MS-PBEl predicts that the (010) facet of Al5Cu2CoRu in Imm2 (12.3 Å film) has a magnetization M of 0.17 μB per atom.

DFT (r2SCAN) gives the (010) facet of La2LiO3H in Immm (5.6 Å film) an ionisation energy of 3.62 eV.

DFT (LDA) gives cadmium on the indium site in InHgCl in I4/mmm (1 in 10) a density of states N(E) averaged over approximately E_F ± 0.4 eV of 0.123 states/eV per atom.

r2SCAN+D3(BJ) predicts that IrSc5LuO12 in P1 has a V/N of 11.5 Å³/atom.

MEAM (force field) gives Rh (rhodium) in R-3m a V/N of 13.7 Å³/atom. Experiment gives Rh (Fm-3m) a volume of 13.75 Å³/atom (diffraction).

rVV10 gives a neutral antimony-site vacancy in GaGeSb in P-3m1 (24-atom cell, from the pure elements) (remark: doubtful: it includes the strain energy of another functional's geometry) a formation energy of 1.35 eV.

AM05 gives the (10-10) surface of BaLa2Se3 in P-3m1 (7.5 Å film) a work function φ of 2.28 eV.

SevenNet-0 (machine-learned potential) gives Sc4Al3N7 in R3m an elastic stiffness coefficient c44 of 112.6 GPa and a ν_VRH of 0.316.

PBEsol+SOC predicts that manganese on the copper site in Cu4AgGd in F-43m (1 in 16) has a density of states N(E) averaged over approximately E_F ± 0.4 eV of 0.520 states/eV per atom, a cell spin magnetic moment of 31.8 μ_B, a highest spin moment of any atom of 6.773 μ_B and a maximum magnitude of the site-projected orbital moment of 0.040 μ_B.

BEEF-vdW predicts that chlorine on the oxygen site in ZnIrBa2O6 in Fm-3m (1 in 18) (remark: not the ground state; doubtful) has a calculated energy of the lowest unoccupied state relative to the highest occupied state of 0.000 eV.

HLE17 gives platinum on the palladium site in PdU2S4 in Fdd2 (1 in 4) (remark: doubtful: the moment doesn't fit the electron count, so bands are partly filled on this k-mesh) a cell spin magnetic moment of 18.11 μ_B and a highest spin moment of any atom of 2.487 μ_B.

hybrid DFT (HSE06) gives the (100) facet of IrLaGeN in P4/nmm (8.1 Å film) a work function φ of 3.28 eV.

DFT (r2SCAN) gives zinc on the aluminum site in ordered In0.5Al0.5As0.5Sb0.5 in R3m (1 in 7) a lattice parameter along the a axis of 4.329 Å, a c of 21.29 Å, a mean dopant–neighbour distance over the 4 closest atoms of 2.580 Å and a ΔV_atom/V_atom of -0.366 %.

N12 gives a neutral indium-site vacancy in SnIn2MnO6 in R-3 (30-atom cell, from the pure elements) (remark: not the ground state; doubtful: it includes the strain energy of another functional's geometry) a formation energy of 2.55 eV.

r2SCAN+D4 gives the (100) facet of InNa4Br5 in I4/m (4.8 Å film) an ionisation energy of 4.65 eV.

DFT (LDA) predicts that Ni3PdCa2As4 in P-4m2 has a density of states N(E) averaged over approximately E_F ± 0.4 eV of 0.565 states/eV per atom.